First-principles data

Compound & Symmetry & Case & Theory & Result & experimental value \\
\hline
VMn$_3$Hg$_2$O$_8$ & P$\bar{1}$ & - & PBE+U & lattice constant a 6.280 Å; unit-cell parameter b 6.290 Å; c lattice constant 6.294 Å & - \\
Ge$_3$HfTi$_2$O$_9$ & Cmmm & under 2 GPa & TPSS & theoretical band gap 2.24 eV & - \\
CoPtOSe & R3m & - & DFT (PBE) & crystallographic density D$_x$ 10.15 g/cc; average nearest-neighbor distance ⟨d$_{NN}$⟩ 2.075 Å; lattice constant a 3.145 Å; c lattice constant 20.00 Å; average first-shell bond length around the Pt site 1.996 Å & - \\
1T-TiSe2 & P-3m1 & at 1 GPa & vdW-DF-C09 & theoretical band gap 0.00 eV & TiSe2 (1T, normal state (1x1x1), P-3m1) at ambient pressure: band gap = 0.08 eV (300 K, ARPES) \\
ordered Sn$_{0.5}$Si$_{0.5}$O$_2$ & I$\bar{4}$ & - & optB88-vdW & isotropic shear modulus μ (Hill approximation) 10.10 GPa; Young's modulus (Voigt–Reuss–Hill average) 26.84 GPa; C11 46.10 GPa; C12 5.39 GPa; C13 25.59 GPa & - \\
MgCdGeSiO6 & R3 & -1.5% biaxial strain in the (0001) plane & PET-MAD-S 1.6 (machine-learned potential) & strain energy per atom 7.050 meV per atom; mean biaxial stress (tension positive) -7.625 GPa & - \\
La3NbO7 & Cmcm & +3% biaxial strain in the (001) plane & DFT (PBE) & strain energy per atom 18.12 meV per atom; mean biaxial stress (tension positive) 6.231 GPa & - \\
InGaAsSb & Pmm2 & shear strain of +4.5% between the [100] and [010] directions & vdW-DF-C09 & strain energy per atom 3.199 meV per atom; shear stress 0.795 GPa & - \\
ordered ZnSe$_{0.5}$Te$_{0.5}$ & P3m1 & - & DFT-LDA & m$_h$* (harmonic average over directions) 0.208 mₑ; isotropic shear modulus μ (Hill approximation) 27.96 GPa; Young's modulus (Voigt–Reuss–Hill average) 73.03 GPa; C11 102.2 GPa; C12 46.51 GPa & - \\
HfW$_3$S$_8$ & P$\bar{6}$m2 & - & r2SCAN meta-GGA & N(E) within ~0.4 eV of E$_F$ 0.090 states/eV per atom & - \\
HfCuPbO$_4$ & I4mm & constrained to the BaCuHfO$_4$ lattice & DFT (PBEsol) & average nearest-neighbor distance ⟨d$_{NN}$⟩ 2.085 Å; mean Pb-site bond distance (CN = 8) 2.781 Å & - \\
Hf$_2$SrBaO$_6$ & Fm$\bar{3}$m & - & DFT-LDA & effective mass of electrons 0.44 mₑ & - \\